Compound  Space group  Case  measured  Functional  Remark  Result
ZnCr2O4  Fd-3m  -  volume = 10.32 Å³/atom (298 K, diffraction)  DFT-PBEsol  not the ground state  V/N 10.2 Å³/atom
W6CoCu  Pm-3  -  -  DFT-PBEsol  -  ΔHf 0.21 eV per atom
Ti3Co3Ge2Si  P-6  -  -  DFT-r2SCAN  -  electronic density of states near the Fermi level (within about 0.2 eV) 0.699 states/eV per atom
spinel MnRh2O4  -  [001], [110] shear strain component = +4.5%  -  DFT-PBE  doubtful  electron band mass 0.67 m_0
TiO2  P42/mnm  fixed SnO2 cell  unstrained TiO2 (rutile, P42/mnm): bulk modulus = 215 GPa  rigid-ion Morse (force field)  -  bulk modulus 108 GPa
defect stannite ZnIn2Se4  -  -  ZnIn2Se4 (I-4): volume = 26.60 Å³/atom (diffraction)  DFT-PBEsol  -  V/N 26.5 Å³/atom
YAgGe  P-62m  -  -  DFT-PBEsol  -  C33 160.0 GPa; C44 70.63 GPa; Hill-averaged Poisson ratio 0.249; aggregate compressional wave velocity VP 4.813 km s⁻¹; transverse sound velocity vt of the polycrystalline aggregate 2.781 km s⁻¹; θD from elastic constants 338.9 K
ordered InP0.6As0.4  R3m  -  -  GFN1-xTB (tight binding)  -  wavenumber of the lowest-lying optical phonon at the Brillouin zone centre (negative if imaginary) 16.73 cm-1
BiInSb2Te6  -  free-standing 2D crystal  -  DFT-PBEsol  doubtful  electron affinity 4.64 eV
body-centered tetragonal In  -  under biaxial strain of +2.4% in the (001) plane  -  DFT-PBE  doubtful  elastic strain energy 3.560 meV atom⁻¹
Li2CuCl3  P-3m1  -  -  PW91  -  directionally averaged hole effective mass (harmonic mean) 2.529 m_0
Cu3Ni2  P4/mmm  -  -  vdW-DF-cx  -  ΔHf 0.04 eV per atom
KLaTi2O6  Amm2  [001], [100] shear strain component = +3.6%  -  DFT-PBE  -  average nearest-neighbour interatomic distance 2.051 Å; shortest Ti nearest-neighbour distance 1.870 Å; maximum distance from Ti to its first-shell neighbors 2.100 Å
Au  -  -  C44 = 42 GPa (fcc, 298 K), Poisson's ratio = 0.42 (fcc), longitudinal speed of sound = 3240 m/s, or 3.24 km/s (293 K, hard-drawn), transverse speed of sound = 1190 m/s (fcc), Debye temperature = 170 K (fcc, 298 K)  AM05  -  C44 37.10 GPa; Hill-averaged Poisson ratio 0.431; aggregate compressional wave velocity VP 3.267 km s⁻¹; transverse sound velocity vt of the polycrystalline aggregate 1.137 km s⁻¹; θD from elastic constants 149.9 K
Al4PN3  P-43m  -  -  DFT-HSE06  doubtful: the step to a band edge, which was taken from another method's bands, may not hold here  calculated band gap 0.53 eV
Al2NP  R3m  under biaxial strain of -1.5% in the (0001) plane  -  DFT (LDA)  -  wavenumber of the lowest-lying optical phonon at the Brillouin zone centre (negative if imaginary) 147.9 cm-1
Li7Co3Mn2O12  C2/m  -  -  DFT-r2SCAN  -  net magnetic moment μ 0.25 μ_B/atom
Ge2MoCrTe6  -  free-standing 2D crystal, in-plane uniaxial ε = +0.5%, ⊥ shortest lattice translation  -  DFT-HSE06  -  largest on-site spin moment 3.378 Bohr magnetons
Pb6S3SeTe2  C2/m  under biaxial strain of +0.5% in the (100) plane  -  PET-OMAD-S (machine-learned potential)  -  V/N 28.8 Å³/atom
HfTiO4  I-4m2  -  -  GW (G₀W₀@PBE)  -  calculated Eg^dir 4.384 eV
MnCoPd2  Pmmm  -  -  PET-OMat-S (machine-learned potential)  -  V/N 14.1 Å³/atom
Ta3VO10  Amm2  -  -  PBE+U  doubtful  directionally averaged hole effective mass (harmonic mean) 3.545 m_0
Fe9Pt2Pd  P4/mmm  -  -  revTPSS  -  net magnetic moment μ 2.14 μ_B/atom
Ag  Im-3m  -  -  AM05  -  electronic density of states near the Fermi level (within about 0.2 eV) 0.280 states/eV per atom; average Fermi velocity 13.69 10⁵ m/s; C11 108.5 GPa; C12 118.8 GPa; C44 70.13 GPa
Al2GaNP2  P3m1  under 4.5 GPa pressure  -  DFT-PBE  -  wavenumber of the lowest-lying optical phonon at the Brillouin zone centre (negative if imaginary) 79.98 cm-1
NaBa4Bi3O  I4/mcm  -  -  DFT-PBEsol  -  ΔHf -1.25 eV per atom
HfGeO4  Pmn21  at 20 GPa  HfGeO4 (I41/a) at ambient pressure: volume = 10.34 Å³/atom (diffraction)  DFT-PBE  -  V/N 10.3 Å³/atom
CaZnF4  Cmmm  -  -  PBE+D3(BJ)  -  calculated band gap 5.00 eV
Pt3NiGe2Si2  Pm  -  -  DFT-PBE  -  unit-cell parameter a 5.642 Å; lattice constant b 3.609 Å; cell length c 6.038 Å; theoretical density 11.42 g/cm3; average nearest-neighbour interatomic distance 2.425 Å; lattice parameter β (conventional cell) 90.14 degrees
Ti4Ir7Ge6  Im-3m  -  -  PET-OMat-S (machine-learned potential)  without LO-TO splitting  highest-frequency Γ mode without LO–TO splitting 285 cm-1
TiSnS4  Pc  under biaxial strain of +2.4% in the (001) plane  -  DFT-PBE  doubtful: so small a gap may close between the k-points  calculated band gap 0.05 eV
Lu2ScAlO6  I4/m  -  -  CHGNet 0.3.0 (machine-learned potential)  -  V/N 11.1 Å³/atom